Calculated properties

r2SCAN+rVV10 predicts that Y$_3$ThIrI$_5$ (Cm, #8) has an atomic volume of 34 Å³ per atom.
r2SCAN+rVV10 predicts that Li4SnSb3 (P4/mmm) has an atomic volume of 21 Å³ per atom.
r2SCAN gives U$_4$PdGa$_{12}$ (Im-3m, #229) an atomic volume of 19 Å³ per atom.
r2SCAN predicts that LaRuC$_2$ (Cmcm, #63) has an atomic volume of 14 Å³ per atom.
r2SCAN gives YIrBi (F-43m, #216) an atomic volume of 25 Å³ per atom.
PBE gives Ba$_4$CdSi$_6$ (P-6m2, #187) an atomic volume of 29 Å³ per atom.
r2SCAN gives Ag$_2$AlBS$_4$ (I-4, #82) an atomic volume of 19 Å³ per atom.
r2SCAN gives ScMg$_6$In$_3$B$_8$ (P-6m2, #187) an atomic volume of 14 Å³ per atom.
r2SCAN predicts that CaAlSi (P6$_3$/mmc, #194) has an atomic volume of 22 Å³ per atom.
PBEsol predicts that NaTl$_2$Bi (Fm-3m, #225) has an atomic volume of 29 Å³ per atom.
r2SCAN predicts that Cd$_2$BeSi$_2$O$_7$ (P-42$_1$m, #113) has an atomic volume of 11 Å³ per atom.
r2SCAN+rVV10 gives Cd$_2$Br$_5$(CN) (Cm, #8) an atomic volume of 34 Å³ per atom.
In experiments on KBePO4 (Pna21), the volume is 12.51 Å³/atom (diffraction). r2SCAN+rVV10 predicts that KBePO$_4$ (Pna2$_1$, #33) has an atomic volume of 12 Å³ per atom.
r2SCAN gives NaMg$_4$AlP$_4$ (C2/m, #12) (no spin) an atomic volume of 20 Å³ per atom.
r2SCAN gives LiCaN (P4/nmm) an atomic volume of 12 Å³ per atom.
optB86b-vdW predicts that TlCaI$_3$ (Cmcm, #63) has an atomic volume of 39 Å³ per atom.